At the r2SCAN level, CSi2 (#164) shows a volume per atom of 15.3 A^3/atom.
According to PBEsol, In3AlP4 (I-42m) has a volume per atom of 23.9 A^3/atom.
At the r2SCAN level, Ba2O6SnTi (#225) shows a volume per atom of 13.4 A^3/atom.
At the rSCAN level, L10 FeNi (+1% biaxial strain in the (001) plane) shows a volume per atom of 11.2 A^3/atom. Experimentally, unstrained FeNi (P4/mmm) has a volume of 11.49 Å³/atom (diffraction).
According to Stillinger-Weber (force field), CdSeTeZn (#25) has a volume per atom of 28.0 A^3/atom.
At the PET-OMat-S (machine-learned potential) level, Al2AsSb (#21) (-1.5% uniaxial strain along [100]) shows a volume per atom of 26.5 A^3/atom.
According to PET-OMat-S (machine-learned potential), ZrO2 (P42/nmc) (+1% uniaxial strain along [110]) has a volume per atom of 11.6 A^3/atom. Measurements on unstrained ZrO2 (P42/nmc) find a volume of 11.13 Å³/atom (diffraction).
At the PBE level, Ga7AlN2As6 (R3) shows a volume per atom of 18.9 A^3/atom.
According to PBEsol, CuPt-ordered GaInAs2 (R3m) has a volume per atom of 25.5 A^3/atom.
According to PBEsol, γ-BrCu has a volume per atom of 21.8 A^3/atom. Experimentally, it has a volume of 23.09 Å³/atom (diffraction).
At the PET-OMat-S (machine-learned potential) level, PbZnTe2 (P63mc) shows a volume per atom of 37.9 A^3/atom.
According to SevenNet-0 (machine-learned potential), CsTlI3 (Pm-3m) has a volume per atom of 49.4 A^3/atom.
According to PBE, hcp Ru has a volume per atom of 13.8 A^3/atom. Experimentally, Ru (P63/mmc) has a volume of 13.55 Å³/atom (diffraction).
According to PBEsol, As5In6P (#156) (+2.4% biaxial strain in the (0001) plane) has a volume per atom of 28.6 A^3/atom.
According to r2SCAN, Mo3ZrN2 (Amm2) (at 15 GPa) has a volume per atom of 12.6 A^3/atom.
According to PBEsol, Mo4W3 (#160) has a volume per atom of 15.9 A^3/atom.
At the PBE level, CsCl-type AlRu shows a volume per atom of 13.6 A^3/atom. Experimentally, it has a volume of 13.39 Å³/atom (diffraction).
At the PBEsol level, CaGeMg (#216) (-2% biaxial strain in the (111) plane) shows a volume per atom of 24.6 A^3/atom.
According to MACE-MPA-0 (machine-learned potential), C3Hf3NTi (#160) (-0.5% biaxial strain in the (0001) plane) has a volume per atom of 11.8 A^3/atom.
According to PBE, In2NTe (#166) has a volume per atom of 20.9 A^3/atom.
According to PET-OMat-S (machine-learned potential), AgLiMnS2 (#119) (remark: not the ground state) has a volume per atom of 18.5 A^3/atom.
At the PBEsol level, CsCl-type AuMg shows a volume per atom of 17.3 A^3/atom. Experimentally, AuMg (Pm-3m) has a volume of 17.48 Å³/atom (diffraction).
According to PBE, AlGaSb2 (#115) has a volume per atom of 30.1 A^3/atom.
At the GFN1-xTB (tight binding) level, As5Ga6P (#156) (+1.2% biaxial strain in the (10-10) plane) shows a volume per atom of 24.1 A^3/atom.
At the CHGNet 0.3.0 (machine-learned potential) level, Al3Ni (#166) (+1.5% biaxial strain in the (0001) plane) shows a volume per atom of 14.5 A^3/atom.
According to vdW-DF, inverse spinel In2MgO4 (#74) has a volume per atom of 13.6 A^3/atom.
At the PET-OMat-S (machine-learned potential) level, C2CrMo (#194) (-1% biaxial strain in the (0001) plane) shows a volume per atom of 9.3 A^3/atom.
At the PBEsol level, B2 AlPd (#221) (-0.5% biaxial strain in the (110) plane) shows a volume per atom of 14.1 A^3/atom.
At the r2SCAN level, fluorite-type CoSi2 (-2.25% biaxial strain in the (111) plane) shows a volume per atom of 12.3 A^3/atom. Experimentally, unstrained CoSi2 (Fm-3m) has a volume of 12.87 Å³/atom (diffraction).
At the PBE level, CN7Ti8 (#65) (+2% biaxial strain in the (001) plane) shows a volume per atom of 10.0 A^3/atom.
According to PET-OMat-S (machine-learned potential), Ti2AgCu (P4mm) (+0.75% biaxial strain in the (001) plane) has a volume per atom of 15.8 A^3/atom.
At the r2SCAN+rVV10 level, rock-salt NbC (Fm-3m) shows a volume per atom of 11.2 A^3/atom. Experiment gives it a volume of 11.16 Å³/atom (diffraction).